Computed values

SnO2 (space group P63mc, #186), nanosheet, 2 ML / HSE06@PBE (remark: doubtful) / electron affinity: 5.65 eV; vs measured: SnO2 (P42/mnm): electron affinity 5 eV
ZnSe (space group P4/nmm, #129) / r2SCAN+D4 / bulk modulus: 25 GPa; vs measured: ZnSe (F-43m): bulk modulus 64 GPa
NbSe2 (space group R-3m, #166) / optB88-vdW / theoretical band gap: 0.00 eV; vs measured: NbSe2 (P63/mmc): band gap 0 eV (a metal, no gap)
BaCd2P2 (space group P-3m1), (11-20) surface, 6.7 Å film / r²SCAN / mean distance to the nearest neighbour: 2.719 Å / distance between the film's outermost nuclei: 4.686 Å / shortest distance between two atoms: 2.594 Å
Pt3S2Se4 (space group C2/m), P substituting for S, 1 in 6 / rev-vdW-DF2 (remark: doubtful: the average over energy may be far from the value at the Fermi level itself, and can even change the other way) / density of states within about 0.4 eV of the Fermi level: 0.200 states/eV per atom
(11-20)-oriented GaIn2As3 surface (space group P3m1, #156), film 6.3 angstroms in thickness / PET-MAD-S 1.6 (machine-learned potential) / surface energy: 0.62 J/m2
(100)-oriented WHf surface (space group Cmmm, #65), film 8.3 angstroms in thickness / r²SCAN (remark: doubtful: it includes the strain energy of another functional's geometry) / surface energy: 2.36 J/m2
VO2(B) (space group C2/m, #12), (100) face, film 5.7 angstroms in thickness / MACE-MPA-0 (machine-learned potential) / surface energy: 0.44 J/m2